MS-PBEl predicts that rhombohedral NiSnF$_{6}$ (R$\bar{3}$, No. 148) (at 5 gigapascals) has a cell volume per atom of 12.3 Å³/atom. Experimentally, NiSnF6 (R-3) at ambient pressure has a volume of 13.18 Å³/atom (diffraction).

PET-MAD-S 1.6+D3(BJ) (machine-learned potential) predicts that triclinic Zn$_{4}$SeS$_{3}$F$_{4}$ (P1, No. 1) has a cell volume per atom of 19.2 Å³/atom.

PET-MAD-S 1.6 (machine-learned potential) predicts that rhombohedral CsNa$_{2}$Bi (R$\bar{3}$m, No. 166) has a minimum optical phonon frequency ω$_{min}$ at the Γ point (imaginary modes negative) of 38.92 1/cm.

mBJ+SOC gives TlPF6 (R-3m) (+1.6% biaxial strain in the (0001) plane) a calculated E$_{gap}$ of 7.32 eV.

r²SCAN gives NbWPd2 (Pmmm) (remark: doubtful) a mean Fermi velocity ⟨v$_{F}$⟩ of 4.291 10⁵ m/s.

WC predicts that trigonal Ti$_{3}$VAl$_{2}$N$_{2}$ (P3m1, No. 156) (remark: doubtful: it includes the strain energy of another functional's geometry) has a formation energy of -1.29 eV atom⁻¹.

HSE06 gives Ca2SSe (P4/mmm) a calculated E$_{g}$ (direct) of 3.201 eV.

optB88-vdW predicts that tetragonal ordered Cd$_{0.5}$Hg$_{0.5}$S (P$\bar{4}$m2, No. 115) has a cell volume per atom of 26.4 Å³/atom.

HSE06 gives tetragonal SrAgSi$_{3}$ (I4mm, No. 107) a density of states within about 0.2 eV of the Fermi energy of 0.188 states/eV per atom.

GGA-PBEsol predicts that tetragonal Y$_{2}$AgAu$_{3}$In$_{2}$ (P$\bar{4}$m2, No. 115) has a formation energy of -0.67 eV atom⁻¹.

PET-OMat-S (machine-learned potential) gives Mg2LiNi (P4/mmm) an elastic tensor component C$_{44}$ of 39.62 GPa, a Poisson's ratio (Voigt–Reuss–Hill average) of 0.284, an isotropic aggregate V$_{P}$ of 5.509 km s⁻¹, a transverse elastic wave velocity in the polycrystal of 3.024 km s⁻¹ and a Debye temperature from elastic constants of 399.6 K.

GGA-PBEsol gives monoclinic Sr$_{4}$Ca$_{2}$P$_{3}$At$_{3}$ (C2/m, No. 12) a mean high-frequency relative permittivity of 6.413 and a zero-frequency electronic refractive index (directional average) of 2.532.

r²SCAN+rVV10 predicts that monoclinic MnFeAuC (P2/m, No. 10) has a density of states within about 0.4 eV of the Fermi energy of 0.492 states/eV per atom, a spin polarization P close to the Fermi level of -53.55 % and a largest on-site spin moment of 2.739 μ_B.

r²SCAN0 predicts that SiC (P-6m2) (at 4 GPa) has a calculated E$_{gap}$ of 2.96 eV. Measurements on SiC (2H, P63mc) at ambient pressure find a band gap of 3.33 eV (indirect, exciton gap).

r²SCAN predicts that tetragonal Ag$_{4}$IrCu (I422, No. 97) has a cell volume per atom of 16.9 Å³/atom.

r²SCAN predicts that BaSrAg2P2 (P-3m1) (-3.6% biaxial strain in the (0001) plane) (remark: without LO-TO splitting) has a highest phonon wavenumber at q = 0 (without LO–TO splitting) of 275 1/cm.